GePbSi2C3Sn (Pm) / MACE-MPA-0 (machine-learned potential) / ΔH_f 0.5 eV per atom
AlP (I-4m2), neutral P vacancy, under -2% of biaxial strain in the (001) plane, 32-atom cell, Al-rich / DFT (PBEsol) / formation energy 2.6 eV
In₂GaAlN₄(11-20) (P3m1), 6.7 Å thick / DFT (PBE) / theoretical E_g^dir 0.990 eV
ZrTaB₂ (R-3m), neutral Taᵢ, supercell size: 28 atoms, reference: pure elements / PET-OMat-S (machine-learned potential) / formation energy 4.2 eV
MoAlB (C2/c), Zn_Al, substituted fraction x = 1/10 / DFT (PBEsol) / electronic density of states near the Fermi level (within about 0.4 eV) 0.224 states/eV per atom
FeSi-type CoSi, Mn_Co, substituted fraction x = 1/16 / DFT (PBE) (remark: doubtful: the moment doesn't fit the electron count, so bands are partly filled on this k-mesh) / total magnetization of the cell 1.738 Bohr magnetons / max. atomic spin moment m_s 0.617 Bohr magnetons
ordered W₀.₅Mo₀.₅Te₂ (Pm) / DFT (PBE) / electronic density of states near the Fermi level (within about 0.4 eV) 0.335 states/eV per atom
Al₃As₂Sb(11-20) (P3m1), 6.2 Å thick / DFT (PBEsol) / mean NN distance 2.486 angstrom / film thickness (nucleus to nucleus) 4.971 angstrom / shortest nearest-neighbor distance 2.431 angstrom
TaNbSeSTe₂ (P3m1), N_S (next to 3 Nb), substituted fraction x = 1/6 / optB88-vdW / electronic density of states near the Fermi level (within about 0.4 eV) 0.718 states/eV per atom
Hf₂ZrS₂Se₄ (P3m1) / PET-OMat-S+D3(BJ) (machine-learned potential) / C44 15.79 GPa / polycrystalline Poisson's ratio ν (Hill average) 0.221
Rb2PtI6 (Fm-3m) / PET-MAD-S 1.6 (machine-learned potential) / ΔH_f -1.1 eV per atom
SnSSe(110) (I4₁md), 5.3 Å thick / DFT (LDA) / electron affinity (EA) 4.9 eV
Cr₂ICl₂Br₃, freestanding sheet / hybrid DFT (HSE06) / ionization potential 7.5 eV
ordered Hg₀.₂₅Zn₀.₇₅S (Cm) / HSE06@PBE / theoretical E_g^dir 2.109 eV
ordered TiSi₀.₅Ge₀.₅ (C2/m) / DFT (PBE) / unit-cell edge length a 8.446 angstrom / unit-cell parameter b 3.670 angstrom / lattice parameter c 4.465 angstrom / calculated density 5.272 g/cc / mean NN distance 2.627 angstrom / conventional unit cell angle β 116.6 deg
chalcopyrite CuInSe2 (I-42d), (110) surface, 4.1 Å film / DFT (PBEsol) / mean NN distance 2.420 angstrom / film thickness (nucleus to nucleus) 2.699 angstrom / shortest nearest-neighbor distance 2.315 angstrom
tetragonal SrTiO₃ / PBE0 / theoretical energy band gap 4.2 eV [experiment: band gap = 3.26 eV (perovskite, single crystal, 3 K, optical absorption)]
GaAlS₃(001) (C2/m), 6.9 Å thick / DFT (PBE) / mean NN distance 2.271 angstrom / film thickness (nucleus to nucleus) 5.573 angstrom / shortest nearest-neighbor distance 2.248 angstrom
ZrPt(001) (Cmcm), 6.4 Å thick / DFT (PBEsol) / surface energy γ 2.1 J m-2
tetragonal WO₃ (P4/ncc), Mo_W, substituted fraction x = 1/8 / PET-MAD-S 1.6 (machine-learned potential) (remark: doubtful: the cells may differ in a second way, such as a distortion that only some of them made, so their differences needn't come from the stated change) / substitution energy 0.9 eV
hexagonal close-packed Ir / DFT (PBEsol) / electronic density of states near the Fermi level (within about 0.4 eV) 1.145 states/eV per atom
CdIn₂O₄ (Imma), neutral v_Cd, 28 atoms per supercell / DFT (PBEsol) / average outward displacement of the defect's nearest neighbors 0.103 angstrom / largest displacement of a host atom 0.147 angstrom
Ni₃Bi₄(001) (C2/m), 5.5 Å thick / DFT (PBE) / mean NN distance 2.660 angstrom / film thickness (nucleus to nucleus) 3.566 angstrom / shortest nearest-neighbor distance 2.558 angstrom
CoSi₂ (I4/mmm), Ge_Si, biaxial ε_∥ = +1% on (001), doping level 1/16 / MACE-MPA-0 (machine-learned potential) / substitution energy 0.7 eV
Bi2Sb2SeTe5 (C2/m), sheet, 1 layer / HSE06@PBE / electron affinity (EA) 4.3 eV
ordered PbS₀.₅Se₀.₅(11-20) (R-3m), 8.5 Å thick / DFT (PBEsol) / mean NN distance 2.758 angstrom / film thickness (nucleus to nucleus) 6.295 angstrom / shortest nearest-neighbor distance 2.723 angstrom
MoW2N3 (R32) / revTPSS / electronic density of states near the Fermi level (within about 0.4 eV) 0.544 states/eV per atom
Hf₂Ta₃NbN₆ (P-6m2), neutral Nb_Hf, 48 atoms per supercell / DFT (PBEsol) / average outward displacement of the defect's nearest neighbors -0.013 angstrom / largest displacement of a host atom 0.016 angstrom
Hg₃Zn₂SeTe₄ (Cm) / DFT (PBEsol) / theoretical E_LUMO − E_HOMO 0.000 eV
KLiAu₂S₂(010) (Amm2), 5.9 Å thick / HSE06@PBE (remark: doubtful: the cells may differ in a second way, such as a distortion that only some of them made, so their differences needn't come from the stated change) / electron affinity (EA) 2.5 eV
AlBSb₂ (P-4m2) / DFT (LDA) (remark: doubtful: the gap is so narrow that the bands may be crossed or inverted) / theoretical energy band gap 0.1 eV
CdO(001) (Fm-3m), 14.1 Å thick / r²SCAN+D3(BJ) / electron affinity (EA) 4.8 eV